Task: estimate the r²SCAN result for HfZnGaAl (Pmmm, #47).
Answer: shear modulus G 81 GPa and elastic modulus 198 GPa

Q: What does r²SCAN give for Na3Ga3Sb4O12 (I-43d, #220)?
A: The shear modulus G is 14 GPa and the elastic modulus is 37 GPa.

Task: estimate the r²SCAN result for Be2SiO4 (R-3).
Answer: shear modulus G 104 GPa and elastic modulus 264 GPa
Experimentally, Be2SiO4 (R-3) has a shear modulus of 98.9 GPa (isotropic average of measured elastic constants).

Task: estimate the r2SCAN+rVV10 result for Hg3Cd7F20 (C2/m, #12).
Answer: shear modulus G 31 GPa and elastic modulus 85 GPa